DFT results

| Compound | Symmetry | Case | Theory | Calculated bandgap [eV] | experiment |
|---|---|---|---|---|---|
| AlIrZrMg | F-43m | - | WC | 0.97 | - |
| δ-GaSe | - | strained +4.5% in shear between [1-100] and [11-20] | HSE06+D3(BJ) | 1.72 | GaSe (P63mc): band gap = 2.3 eV (film, 3 layers, 77 K, scanning tunnelling spectroscopy) |
| ordered CoAsTe0.75Se0.25 | R3 | in the unit cell of Ir4As4Te3Se | HSE06 | 1.03 | - |
| CaAs | P-62m | - | LDA | 0.00 | - |
| ordered Ba0.5Ca0.5Sc2O4 | F-43m | - | B3LYP | 5.34 | - |
| Fe4NiGa5 | P4/mmm | - | rev-vdW-DF2 | 0.00 | - |
| NaNCO | Cmcm | at 8 GPa | HSE06+D3 | 6.17 | - |
| NiCoAs | F-43m | - | TPSS | 0.00 | - |
| MoCr5 | Cmmm | - | revTPSS | 0.00 | - |
| C18H18Br2N2O2 | P-1 | at 1 GPa | GW (G0W0 from PBEsol) | 5.32 | - |
| Zn4Li6Sr | P-6m2 | in the unit cell of SrMg6Zn4 | HSE06 | 0.00 | - |
| MgYCu2 | P63/mmc | at 20 GPa | WC | 0.00 | - |
| Ca2AlGaN2 | I-4m2 | - | HSE06 | 0.00 | - |
| Al2RuTi | F-43m | - | HSE06 | 0.90 | - |
| K2TeF2Cl4 | I4/mmm | - | TPSS | 2.87 | - |
| SrLi2K2P2 | R-3m | - | HSE06 | 0.00 | - |
| ordered BiSbSe0.5Te2.5 | Cm | strained +1.5% in shear between [100] and [010] | HSE06@PBE | 0.58 | - |
| AuCsF6 | R-3 | - | LMBJ | 4.44 | - |
| ordered In0.75Ga0.25P0.25As0.75 | P3m1 | +1.5% biaxial (0001) strain at constant perpendicular cell length | HSE06 | 0.44 | - |
| RhKF6 | R-3 | -1% (10-10) biaxial strain | LDA | 0.00 | - |
| C3H6N8 | P-1 | - | HSE06+D3(BJ) | 5.31 | - |
| CoTeBr | P3m1 | in the unit cell of RhTeBr | DD-RSH-CAM | 1.67 | - |
| Ta4WCrZr2C8 | P-1 | +3% biaxial (001) strain at constant perpendicular cell length | PBEsol | 0.00 | - |
| MgRbSb | P4/nmm | - | PBEsol | 1.06 | - |